Calculated properties

Q: What does LDA give for Y4P3Bi in Pm-3m (at 0.5 GPa)?
A: The volume per atom is 23.5 Å3/atom.

Task: estimate the PET-OMat-S (machine-learned potential) result for Pt5TiGe3 in Amm2.
Answer: volume per atom 16.3 Å3/atom

Task: estimate the SevenNet-0 (machine-learned potential) result for HfMoFe in Imma.
Answer: formation enthalpy -0.29 eV/atom

Task: estimate the SevenNet-l3i5 (machine-learned potential) result for PdGe3P4 in I-42m.
Answer: formation enthalpy -0.12 eV/atom

Task: estimate the GFN1-xTB (tight binding) result for ordered Sn0.125Si0.875C in R3m (+2% (0001) biaxial strain, out-of-plane dimension fixed).
Answer: hole conductivity effective mass (directional harmonic mean) 1.105 m_0

Q: What does rev-vdW-DF2 give for Ge2S2SeTe in Pm (+1% equibiaxial strain in (100))?
A: The N(E) within ~0.2 eV of E_F is 0.321 states/eV per atom, the elastic strain energy is 1.722 meV atom⁻¹ and the average in-plane normal stress (+ tensile, − compressive) is 1.290 GPa.

Task: estimate the r2SCAN+D3(BJ) result for C7H5NO5 in P-1 (-0.75% equibiaxial strain in (001)).
Answer: volume per atom 9.5 Å3/atom
Experimentally, unstrained C7H5NO5 (P-1) has a volume of 9.91 Å³/atom (120 K, diffraction).

Q: What does HSE give for AlInB8P6Sb4 in Pm?
A: The volume per atom is 16.2 Å3/atom.

Task: estimate the HSE result for Ni2AuZn in I4/mmm.
Answer: calculated E_g 0.00 eV

Q: What does r2SCAN+D3(BJ) give for C14H12O8S4 in P-1 (+1% uniaxial strain parallel to [001])?
A: The maximum distance from S to its first-shell neighbors is 1.757 angstrom.

Task: estimate the LDA result for B20 RuGe (+0.75% uniaxial strain parallel to [001]).
Answer: strong optical absorption onset E_onset at 10 μm⁻¹ 0.297 eV, optical reflectivity at a wavelength of 589 nm 54.91 %, refractive index at 589 nm 4.516, extinction coefficient at 589 nm 3.104, refractive index at 193 nm 2.570 and extinction coefficient at 193 nm 2.912

Task: estimate the GGA-PBEsol result for Ta3Nb2CrC6 in P3m1 (-1.5% uniaxial strain parallel to [1-100]).
Answer: magnetization M 0.13 μ_B/atom

Task: estimate the HSE result for PdCo2PtGe2 in Amm2 (at p = 1.5 GPa).
Answer: N(E) within ~0.4 eV of E_F 0.272 states/eV per atom and maximum local spin moment 1.782 μB

Task: estimate the MACE-MPA-0 (machine-learned potential) result for Ti2Ta2Ru2Co3Ni3 in Cm.
Answer: formation enthalpy -0.27 eV/atom

Q: What does GGA-PBEsol give for W3CrO12 in Cm (at p = 15 GPa)?
A: The volume per atom is 12.6 Å3/atom.

Q: What does r²SCAN give for CdZn3SnO6 in R3m (+2.25% shear strain between [1-100] and [0001])?
A: The mean nearest-neighbor separation is 2.017 angstrom, the min. Sn–1NN distance is 2.030 angstrom and the maximum distance from Sn to its first-shell neighbors is 2.265 angstrom.

Q: What does BLYP give for MoWCo4Ni2 in Cmmm (-1.2% equibiaxial strain in (010))?
A: The N(E) within ~0.2 eV of E_F is 1.134 states/eV per atom.

Q: What does LAK give for PtS2O6F2 in P-3?
A: The calculated E_g is 0.00 eV.

Q: What does r²SCAN give for PdCuSn4 in P4/mmm (+1.5% uniaxial strain parallel to [001])?
A: The N(E) within ~0.2 eV of E_F is 0.319 states/eV per atom, the elastic strain energy is 0.920 meV atom⁻¹ and the σ (uniaxial, tension positive) is 0.935 GPa.

Task: estimate the optB86b-vdW result for K2TiN2 in P-3m1 (-2.4% equibiaxial strain in (0001)).
Answer: N(E) within ~0.2 eV of E_F 0.426 states/eV per atom

Task: estimate the r²SCAN result for RaZn2P2 in P-3m1 (remark: doubtful).
Answer: CBM effective mass 0.40 m_0

Q: What does WC give for Ca2RuZnO6 in I4/m (remark: doubtful: it includes the strain energy of another functional's geometry)?
A: The formation enthalpy is -1.90 eV/atom.

Q: What does SG4 give for Sc5Rh4Cu in P4/mmm?
A: The N(E) within ~0.2 eV of E_F is 0.429 states/eV per atom.

Q: What does r²SCAN give for Mg2SiO4 in C2/m?
A: The calculated E_g is 5.12 eV.
As measured, Mg2SiO4 (forsterite, Pnma) has a band gap of 7.8 eV.